Calculated properties

compound & symmetry & case & measured & method & result \\
\hline
C11b NbSi$_2$ & I4/mmm, no. 139 & - & NbSi2 (P6222): Poisson's ratio = 0.183 (single crystal, resonant ultrasound spectroscopy) & PBEsol & single-crystal elastic constant C13 102.0 GPa; single-crystal elastic constant C33 414.3 GPa; single-crystal elastic constant C44 191.2 GPa; Hill-averaged Poisson ratio 0.194; longitudinal acoustic velocity (polycrystalline average) 8.080 km s⁻¹; polycrystalline transverse sound velocity 4.978 km s⁻¹ \\
Ca4CSeI2 & C2/m & on the lattice of Ca4CTeI2 & - & PBE & mean nearest-neighbor separation 2.817 Å; mean Se-site bond distance (CN = 6) 3.058 Å \\